Simulation summary

α-YC$_2$ by DFT (r2SCAN) => volume 13.9 Å³ per atom; vs lab value: volume = 13.95 Å³/atom (diffraction)
Ca$_3$CoScO$_6$ (calcium cobalt scandium oxide) (space group R$\bar{3}$c) by r²SCAN+U => volume 11.5 Å³ per atom